Computed values

compound; symmetry; case; observed; functional; remark; result
Ge₂Pd₃Pt; P6̄m2; lattice fixed to that of PtNi₃Ge₂; -; r2SCAN; -; "average distance from each atom to its closest neighbor 2.450 angstrom; average first-shell bond length around the Pd site 2.672 angstrom"
SC16 AsGa; Pa3̄; +2% strain applied along the [110] axis; unstrained AsGa (F-43m): volume 22.59 Å³/atom (diffraction); r2SCAN; -; average volume per atom 21 Å3/atom
Pb2HfNbO6; Fm-3m; -; -; WC; -; density of states within about 0.2 eV of the Fermi energy 0.427 states/eV per atom
ZnAg2SiTe3S; P1; -; -; PBEsol; -; "isotropic aggregate V_S 1.782 km/s; Debye characteristic temperature from elastic data 200.0 K"
Ba₄BiO₆; R3̄c; -; -; r2SCAN; -; average volume per atom 19 Å3/atom
C₇H₅NO₅; P1̄; (100)-plane biaxial strain: -0.8%; -; HSE06+D3; -; calculated band gap 3.6 eV
GaHfLiPt; F4̄3m; -; -; LDA; -; average volume per atom 15 Å3/atom
O₂PdTl₂; Immm; -; -; PBEsol; without LO-TO splitting; highest phonon wavenumber at q = 0 (without LO–TO splitting) 451 cm-1
GeMnPt; P6₃/mmc; -; -; r2SCAN; -; E_f -0.5 eV atom⁻¹
C15b MgNi₄Y; -; +2% axial strain along [110] at fixed cross-section; -; PBEsol; -; "density of states within about 0.2 eV of the Fermi energy 0.873 states/eV per atom; strain-induced change in total energy 3.455 meV per atom; uniaxial tensile stress (negative in compression) 4.188 GPa"
GeHf₃Si₂Zr₃; P6̄2m; (112̄0)-plane biaxial strain: +0.5%; -; mBEEF; doubtful; density of states within about 0.2 eV of the Fermi energy 0.555 states/eV per atom
C₃H₅N₉; P1̄; (001) plane strained biaxially by +2%, remaining dimensions unchanged; -; r²SCAN+D3(BJ); -; calculated band gap 3.6 eV
NTi₂Zn MAX phase; -; (0001)-plane biaxial strain: +1%; -; vdW-DF-cx; -; density of states within about 0.2 eV of the Fermi energy 0.510 states/eV per atom
CdSiAs2; Cm; -; -; HSE06; doubtful: it includes the strain energy of another functional's geometry; relative energy E_rel (reference: I4̄2d ordering) 207.9 meV per atom
C₁₃H₁₀N₄Te₅; C2; -; -; HSE06+D3; -; average volume per atom 15 Å3/atom
Pb8Cd2SeS5Te4; Cm; -; -; HISS; -; calculated minimum vertical band gap 1.124 eV